[LAK] NaAgS in I4/mmm: hole mass (harmonic mean over directions) = 1.195 m_e
[MACE-MPA-0 (machine-learned potential)] Ti₂NbN₃ in C2/m, (001) biaxial strain, ε∥ = -3%, ε⊥ = 0: energy relative to the unstrained cell = 36.20 meV/atom, mean in-plane stress, positive in tension = -20.72 GPa
[MACE-MPA-0 (machine-learned potential)] Al₂AsSb in R3m: energy of formation = -0.29 eV/atom
[DFT-PBEsol] BaPbZr₂O₆ in Amm2, +4.5% biaxial strain parallel to (001): volume = 15.4 Å³/atom
[DFT-PBEsol] Zr₄CdGeC₂ in P6̄m2: energy of formation = -0.75 eV/atom
[DFT-PBEsol] Li2Zn3Te4 in P-43m, +0.8% biaxial strain in the (111) plane: lattice constant a = 6.183 Å, density = 5.062 g/cm³, mean distance to the nearest neighbour = 2.670 Å, shortest distance from Te to its first shell of neighbours = 2.664 Å, longest distance from Te to its first shell of neighbours = 2.689 Å, strain normal to the (111) plane = -0.559 %
[MACE-MPA-0 (machine-learned potential)] rhombohedral Sb in R-3m, at 4 GPa: lowest optical phonon at the zone centre (negative if imaginary) = 96.53 cm⁻¹
[WC] MnZn in Pm3̄m: density of states within about 0.2 eV of the Fermi level = 0.500 states/eV per atom, mean Fermi velocity = 2.876 10⁵ m/s, spin polarisation near the Fermi level = -41.72 %, largest spin moment on one atom = 2.882 μB; vs expt.: Mn0.50Zn0.50 (alloy, β1, CsCl type, Pm-3m): ordered moment = 3.4 μB (for Mn, canted, total Mn moment, neutron diffraction)
[DFT-PBEsol] In₃AlN₄ in Pm, (001) biaxial strain, ε∥ = +3%, ε⊥ = 0: energy relative to the unstrained cell = 24.77 meV/atom, mean in-plane stress, positive in tension = 9.024 GPa
[optB88-vdW] CdZnO₂ in P4̄m2, same cell size and shape as MgZnO₂: calculated smallest direct gap = 0.223 eV
[r²SCAN+rVV10] WMoTeSe3 in P1, +1% uniaxial strain along [001]: volume = 22.1 Å³/atom
[optB88-vdW] cubic LaInO₃ (remark: doubtful: it includes the strain energy of another functional's geometry): energy of formation = -2.48 eV/atom
[WC] LiPdSn₂ in Fm3̄m: bulk modulus = 79 GPa
[MACE-MPA-0+D3(BJ) (machine-learned potential)] CoSbS in P213: lowest optical phonon at the zone centre (negative if imaginary) = 118.0 cm⁻¹
[DFT-PBEsol] Ba₃RhTaO₇ in I4mm (remark: doubtful): density of states within about 0.4 eV of the Fermi level = 0.198 states/eV per atom
[PET-MAD-S 1.6+D3(BJ) (machine-learned potential)] Y6ScAlN8 in C2/m: volume = 13.4 Å³/atom
[DFT-r2SCAN] Mo3Nb2Cr3N8 in Pm (remark: not the ground state): net moment = 0.44 μB/atom
[BLYP] SnGe₇Si₄ in P3m1: volume = 25.2 Å³/atom
[DFT-PBE] PbIn in R3̄m: resistivity times mean free path, ρλ (in the basal plane) = 9.669 10⁻¹⁶ Ω m², resistivity times mean free path, ρλ (along c) = 10.38 10⁻¹⁶ Ω m²
[PBE+D3(BJ)] Ga₅Al₃Se₈ in P3m1, +1% biaxial strain parallel to (0001): mean electron mass = 0.48 m_e
[rigid-ion Morse (force field)] BaSr₂Sn₃O₉ in P4/mmm: volume = 13.7 Å³/atom
[PBE+U] Ba3CrO4F in I4/mcm: largest spin moment on one atom = 2.840 μB
[revTPSS] CoTa2O6 in P42/mnm, spins alternating (001) planes: calculated band gap = 1.23 eV; vs expt.: CoTa2O6 (P42/mnm): optical gap = 3.22 eV (taking the gap as direct, at an unstated temperature, by diffuse reflectance, on a powder)
[DFT-PBEsol] Ga₂S₂Te in I4/mmm, same cell size and shape as In₂S₂Te: mean distance to the nearest neighbour = 2.795 Å, mean distance from the Ga site to its 5 nearest neighbours = 2.667 Å
[DFT-PBEsol] Al2TaNbO8 in Cm, -3% uniaxial strain along [010]: volume = 11.6 Å³/atom
[DFT-PBE] CuCl₂ in P2₁/c (remark: doubtful): lattice constant a = 4.107 Å
[PBE0] Cd₂SSe in P3m1: calculated smallest direct gap = 2.455 eV
[DFT-PBEsol] MnFe₂Ni₉ in P3̄m1, uniaxial strain ε = -1.5% along [112̄0]: mean transverse strain = 0.406 %
[DFT-PBE] CdTe (remark: without LO-TO splitting): top optical phonon = 131 cm-1; vs expt.: highest zone-centre phonon = 141 cm⁻¹ (Raman scattering)
[DFT-r2SCAN] hcp W: density of states within about 0.2 eV of the Fermi level = 0.910 states/eV per atom
[DFT (LDA)] B2 RuGa in Pm-3m: density of states within about 0.2 eV of the Fermi level = 0.931 states/eV per atom, mean Fermi velocity = 4.701 10⁵ m/s, Drude plasma energy (mean over directions) = 7.385 eV, resistivity times mean free path, ρλ (mean over directions) = 5.739 10⁻¹⁶ Ω m²
[PET-OMAD-S (machine-learned potential)] W2S3Se, sheet, +4% uniaxial strain along a shortest lattice vector, other dimensions held: energy relative to the unstrained cell = 19.21 meV/atom, uniaxial stress, positive in tension = 5.129 N/m